GGA-PBE predicts that Li6GeWS8 in P-42m has a G_H of 4.42 GPa, an E_VRH of 11.47 GPa, a stiffness matrix element C11 of 27.00 GPa, a stiffness matrix element C12 of 2.85 GPa, a stiffness matrix element C13 of 1.85 GPa and a stiffness matrix element C33 of 19.49 GPa.
GGA-PBEsol predicts that Ti2AlTlS6 in Pmm2 has a mass per unit volume of 3.584 g/cm^3, an avg. NN distance r_NN of 2.295 Å, a lattice parameter a of 4.688 Å, a lattice parameter b of 9.217 Å, a unit cell dimension c of 5.570 Å and an average nearest-neighbor distance at the 4-coordinate Al site of 2.273 Å.
PET-OMAD-S (machine-learned potential) gives beta-tin elemental silicon in I4_1/amd a min. optical phonon freq. at Γ (imag. as negative) of 139.3 cm^-1.
GGA-PBEsol predicts that Na6GeS in P-6m2 (under 2 GPa pressure) has a calculated band gap of 0.00 eV.
WC predicts that gamma-SnCu3 in Fm-3m has a cell volume per atom of 14.0 Å3/atom. In experiments on SnCu3 (Cmcm), the volume is 14.29 Å³/atom (293 K, diffraction).
mBJ predicts that ZnGeSi2O7 in C2 (remark: doubtful) has a hole conductivity effective mass (directional harmonic mean) of 2.696 m₀.
LDA predicts that Al3AsSb2 in Imm2 has a lattice parameter a of 4.223 Å, a lattice parameter b of 12.66 Å, a unit cell dimension c of 5.956 Å, a mass per unit volume of 4.166 g/cm^3, an avg. NN distance r_NN of 2.520 Å and a minimum first-shell coordination distance d_min of Sb of 2.633 Å.
GGA-PBE gives Cd2SeTe in P3m1 a cell volume per atom of 33.1 Å3/atom.
rev-vdW-DF2 predicts that Au4N3Br2Cl in C2 (+3% uniaxial deformation along [100], cell otherwise fixed) (remark: doubtful) has an electronic density of states near the Fermi level (within about 0.2 eV) of 0.248 states/eV per atom.
GGA-PBEsol gives rhombohedral bismuth iron oxide (+1.5% biaxial strain parallel to (0001)) (remark: doubtful) a hole conductivity effective mass (directional harmonic mean) of 3.441 m₀.
WC gives alpha-elemental tin in Fd-3m (remark: doubtful) an electronic density of states near the Fermi level (within about 0.2 eV) of 0.068 states/eV per atom.
GGA-PBEsol predicts that FeNa4O3 in Cc (ferromagnetic (001) planes stacked antiferromagnetically) has a calculated band gap of 1.08 eV.
PET-MAD-S 1.6 (machine-learned potential) predicts that Ti3Zr2N5 in I4/mmm (+1.5% biaxial strain parallel to (001)) has an energy difference ΔE with respect to the unstrained lattice of 8.258 meV/atom and an average in-plane stress (tensile positive) of 7.951 GPa.
SevenNet-0 (machine-learned potential) gives Al9ZnMnCr in P-6m2 a cell volume per atom of 15.3 Å3/atom.
rVV10 predicts that MoTiTe4 in P-6m2 (+3% [11-20]/[0001] shear strain) has an avg. NN distance r_NN of 2.785 Å, a minimum first-shell coordination distance d_min of Mo of 2.781 Å and a maximum first-shell Mo–neighbour separation r_max of 2.785 Å.
LDA predicts that InSc2N3 in P-3m1 has an effective mass of electrons of 0.53 m₀.
GGA-PBE predicts that Co2Mn3O5 in R-3m (-1.5% biaxial strain parallel to (11-20)) has a net spin moment of 1.83 μ_B/atom.
HSE06 predicts that an ultrathin sheet of hafnium tritelluride has a calculated band gap of 0.00 eV.
r²SCAN predicts that MgLi2Sb in P6_3/mmc has a cell volume per atom of 21.9 Å3/atom.
GGA-PBEsol predicts that ZnHgMgS3 in P3m1 (remark: without LO-TO splitting) has a highest optical phonon frequency at Γ of 363 cm^-1.
GGA-PBE gives monoclinic Cr3Te4 (-3% biaxial strain parallel to (010)) a lattice parameter a of 13.68 Å, a lattice parameter b of 4.096 Å, a unit cell dimension c of 6.762 Å, a mass per unit volume of 6.629 g/cm^3, an avg. NN distance r_NN of 2.723 Å and a minimum first-shell coordination distance d_min of Te of 2.706 Å. Experiment gives Cr3Te4 (C2/m) a = 13.977, b = 3.93, c = 6.862 Å (synchrotron powder XRD, on the paper's own axes).
GGA-PBEsol predicts that AuCl in P63mc has a cell volume per atom of 21.6 Å3/atom.
GGA-PBEsol gives calcium ruthenium trioxide in Pnma (+0.8% axial strain in the [100] direction) a lattice parameter a of 5.580 Å, a lattice parameter b of 7.576 Å, a unit cell dimension c of 5.253 Å, a mass per unit volume of 5.658 g/cm^3, an avg. NN distance r_NN of 2.038 Å and a minimum first-shell coordination distance d_min of Ca of 2.271 Å. As measured, CaRuO3 (Pnma) has a = 5.531, b = 7.646, c = 5.341 Å (diffraction, on the paper's own axes).
HSE06@PBE predicts that hafnium(IV) sulfide in P6_3mc has a calculated band gap of 1.86 eV. When HfS2 (1T, CdI2-type, P-3m1) is measured, the band gap is 1.99 eV (300 K, optical absorption).
r²SCAN gives SnAuSc in F-43m (constrained to the LuAuSn lattice) an avg. NN distance r_NN of 2.862 Å and an average nearest-neighbor distance at the 4-coordinate Sc site of 2.862 Å.
WC gives aluminium nitride in P6_3/mmc (remark: doubtful: it includes the strain energy of another functional's geometry) a relative energy vs. the wurtzite polymorph of 277.2 meV/atom.
GGA-PBEsol predicts that Ba2YNbO6 in Fm-3m (remark: doubtful) has a static dielectric constant κ of 80.9. Experiment gives it a static permittivity of 33 (at 1 MHz).
GGA-PBE gives Ti2PbBaO6 in Pmm2 (-1.6% biaxial strain parallel to (010)) (remark: doubtful: it relaxed to a cell whose proportions differ from the given one's by over 8%) a hole conductivity effective mass (directional harmonic mean) of 1.401 m₀, an energy difference ΔE with respect to the unstrained lattice of 3.026 meV/atom and an average in-plane stress (tensile positive) of -2.049 GPa.
LDA predicts that Pd3Bi2Se2 in C2/m (+2% biaxial strain in the (100) plane) has an electronic density of states near the Fermi level (within about 0.4 eV) of 0.351 states/eV per atom, an energy difference ΔE with respect to the unstrained lattice of 3.953 meV/atom and an average in-plane stress (tensile positive) of 1.571 GPa.
LDA predicts that GaCuCl4 in C2/m (remark: doubtful) has a hole conductivity effective mass (directional harmonic mean) of 5.138 m₀.
MACE-MPA-0+D3(BJ) (machine-learned potential) predicts that Zr6Ba2BCl17 in I4/m (under 0.5 GPa pressure) has a cell volume per atom of 24.8 Å3/atom. In the lab, Zr6Ba2BCl17 (I4/m) at ambient pressure shows a volume of 25.01 Å³/atom (diffraction).
PET-OMAD-S (machine-learned potential) gives Ag3LiCl2Br2 in P4mm (+2% axial strain in the [100] direction) an energy difference ΔE with respect to the unstrained lattice of 0.722 meV/atom and a tension-positive uniaxial stress of 0.547 GPa.